Computed values

| Crystal | Symmetry | System | lab value | Functional | Remark | Result |
|---|---|---|---|---|---|---|
| ordered Sn1.5Ge1.5N4 | P-6 | -2% equibiaxial strain in (0001) | - | GGA-PBEsol | - | volume 13.7 Å³ per atom |
| ZrTaTi6Si8 | Pmm2 | under 12 GPa pressure | - | r²SCAN | - | longest distance from Ti to its first shell of neighbours 2.927 Å; change in volume -7.460 % |
| ordered In0.5Al0.5P0.75Sb0.25 | Pm | - | - | GGA-PBEsol | - | volume 24.9 Å³ per atom |
| Ca3SnNb2O9 | P-3m1 | - | - | SevenNet-l3i5 (machine-learned potential) | - | formation energy -2.45 eV per atom |
| La2RuAlO6 | I4/m | +1% equibiaxial strain in (001), other strain components zero | - | LDA | - | density of states within about 0.2 eV of the Fermi level 0.469 states/eV per atom; spin polarisation near the Fermi level -70.53 %; largest spin moment on one atom 0.693 μB |
| PbSi5Ge6 | P3m1 | +1.5% [0001] uniaxial strain | - | r²SCAN | - | mean transverse strain -0.241 % |
| Zn4SeO7 | F-43m | in the unit cell of Zn4TeO7 | - | LDA | - | longitudinal speed of sound in a polycrystal 5.752 km/s; transverse speed of sound in a polycrystal 2.805 km/s; elastic Debye temperature 401.3 K |
| SnSe2 | - | 2D sheet, biaxial in-plane strain ε = +1.2% | - | revPBE | - | ionization potential 6.12 eV |
| eta2-AlCu | - | +2% equibiaxial strain in (001) | unstrained AlCu (C2/m): volume 14.03 Å³/atom (diffraction) | EAM (force field) | - | volume 13.6 Å³ per atom |
| tetragonal CaTiO3 | I4/mcm | -3% uniaxial strain along [110] | - | r²SCAN | - | mean transverse strain 0.599 % |
| ordered Sn0.75Si0.25O2 | Cmmm | +2% [001] uniaxial strain | - | GGA-PBE | without LO-TO splitting | highest zone-center phonon frequency 751 cm⁻¹ |
| Ba3ZrTi2O9 | P4/mmm | +4.5% shear strain between [110] and [001] | - | rigid-ion Morse (force field) | - | energy relative to the unstrained cell 9.403 meV/atom; shear stress 4.946 GPa |
| LiAsF4 | C2/m | - | - | PBE+D3(BJ) | - | density 3.327 g/cm³; mean distance to the nearest neighbour 2.058 Å; lattice constant a 8.880 Å; lattice constant b 3.292 Å; lattice constant c 5.522 Å; β of the conventional cell 102.6 ° |
| ordered Hf0.5Ti0.5O2 | Pc | -0.5% equibiaxial strain in (010) | unstrained Hf0.5Ti0.5O2 (Pbcn): density 7.21 g/cm³ | GGA-PBEsol | - | lattice constant a 4.816 Å; lattice constant b 5.295 Å; lattice constant c 4.952 Å; density 7.668 g/cm³; mean distance to the nearest neighbour 1.913 Å; shortest distance from Ti to its first shell of neighbours 1.830 Å |
| SrHfO3 | P63/mmc | on the lattice of SrTiO3 | unstrained SrHfO3 (cubic perovskite, Pm-3m): band gap 6.1 eV | HSE | - | theoretical band gap 4.92 eV |
| MnAu | Pm-3m | - | - | LDA | not the ground state | volume 15.2 Å³ per atom |